{"compound": "2H-WSe2", "system": "ε_biax = -2.25% in the (0001) plane, all other strains zero", "measured": "unstrained WSe2 (P63/mmc): smallest direct gap = 1.62 eV (spectroscopic ellipsometry)", "method": "LDA (VWN)", "calculated direct gap Eg,dir [eV]": 1.628}
{"compound": "hexagonal InS", "space_group": "P63/mmc", "measured": "InS (Pnnm): smallest direct gap = 2.45 eV (single crystal, 290 K, electroreflectance)", "method": "PBE+D3(BJ)", "calculated direct gap Eg,dir [eV]": 0.784}